| Compound | Space group | Case | experiment | Method | Remark | Result |
|---|---|---|---|---|---|---|
| Mg3 Se1 Te2 | Cc | - | - | r2SCAN meta-GGA | - | ΔHf -1.19 eV atom⁻¹ |
| NaCl-type LiH | - | - | bulk modulus 35.7 GPa (NaCl structure) | r2SCAN meta-GGA | - | bulk modulus B 36 GPa |
| O3 Rh2 | R-3c | - | - | derived from VASP (r2SCAN) and from the RPA on formation and cohesion (on r2SCAN's orbitals) | - | absolute deviation of the functional's formation energy E_f from the RPA value 0.088 eV atom⁻¹ |
| Cs1 Na1 O4 Zn3 | Cm | - | - | r2SCAN meta-GGA | - | bulk modulus B 89 GPa |
| Ag2 Hg1 S4 Si1 | I-42m | - | - | r2SCAN meta-GGA | - | ρ_calc 5.30 g cm⁻³; formation energy ΔEcp relative to the most competing phases 10 meV per atom; atomisation energy per atom 3.25 eV atom⁻¹ |
| B2 FeCo | Pm-3m | (210) surface | - | r2SCAN meta-GGA | - | work function 4.33 eV |
| ε-TiH2 | - | - | TiH2 (phase not stated): cohesive energy 3.59 eV per atom | the RPA on formation and cohesion (on r2SCAN's orbitals) | - | RPA cohesive energy 3.53 eV atom⁻¹ |
| Bi1 Na3 O4 | P2/c | - | formation enthalpy -288 kcal/mol (298 K) | r2SCAN meta-GGA | - | ΔHf -1.53 eV atom⁻¹ |
| wurtzite BP | - | - | BP (phase not stated): formation enthalpy -27.6 kcal/mol, or -0.598 eV/atom (298 K, crystalline, fluorine bomb calorimetry) | r2SCAN+rVV10 | - | ΔHf -0.48 eV atom⁻¹ |
| Ti10CrSb5 | I422 | - | - | r2SCAN meta-GGA | - | magnetic moment 0.00 μB/atom |
| Li2ZrN2 | P-3m1 | - | - | r2SCAN meta-GGA | - | ρ_calc 4.37 g cm⁻³; formation energy ΔEcp relative to the most competing phases -114 meV per atom; atomisation energy per atom 5.00 eV atom⁻¹ |
| Al2 In1 N3 | Cmc21 | - | - | r2SCAN meta-GGA | - | shear modulus 102 GPa; E-modulus 258 GPa |
| Cd1 Cu1 F4 | P21/c | - | - | r2SCAN+U | - | calculated minimum direct band gap 2.98 eV |
| Li2MnTeO6 | R3 | - | - | r2SCAN+U | - | ΔHf -1.75 eV atom⁻¹ |
| Cd1 Cu2 Ge1 Se2 Te2 | Fmm2 | - | - | r2SCAN meta-GGA | - | ρ_calc 5.84 g cm⁻³; formation energy ΔEcp relative to the most competing phases 29 meV per atom; atomisation energy per atom 3.10 eV atom⁻¹ |
| Hg2 Mg1 Se3 | Imm2 | - | - | HSE06 hybrid DFT | - | calculated minimum direct band gap 0.97 eV; calculated band-gap energy (incl. SOC) 0.87 eV |
| Ba1 F5 Y1 | C2/c | - | - | HSE06 hybrid DFT | - | calculated bandgap energy 9.58 eV |
| Al3 In1 N4 | Cm | - | - | r2SCAN meta-GGA | - | shear modulus 104 GPa; E-modulus 263 GPa |
| B2 Ba2 Fe2 Mg1 O18 P4 | P1 | - | - | r2SCAN+U | - | largest atomic magnetic moment 3.40 μ_B; magnetization 0.00 T; E(lowest non-FM order) − E(FM) -6 meV per magnetic atom |
| Cu2 O5 Y2 | Pna21 | - | - | r2SCAN+U | the magnetic order is undecided | largest atomic magnetic moment 0.67 μ_B; magnetization 0.00 T; E(lowest non-FM order) − E(FM) 0.0 meV per magnetic atom |
| B3 BeSe | - | - | cohesive energy 725 kJ/mol, or 3.76 eV per atom (heats of formation) | AFQMC on cohesion (with the RPA's size correction) | - | auxiliary-field QMC cohesive energy E_coh 4.09 eV atom⁻¹; relative correlation contribution to the cohesive energy 30 % |
| Al1 In3 P4 | I-42m | - | Al1 In3 P4 (alloy, P63mc): band gap 2.05 eV (nanostructure, 300 K, cathodoluminescence) | r2SCAN+rVV10 | - | calculated bandgap energy 1.69 eV |
| CaF2 | Fm-3m | (111) surface | CaF2 (Fm-3m): ionisation energy 11.96 eV (printed as work function, Fermi energy plus half the gap) | r2SCAN meta-GGA | - | ionization potential 8.51 eV |
| V3O7 | C2/c | - | - | r2SCAN+U | - | shear modulus 50 GPa; E-modulus 125 GPa |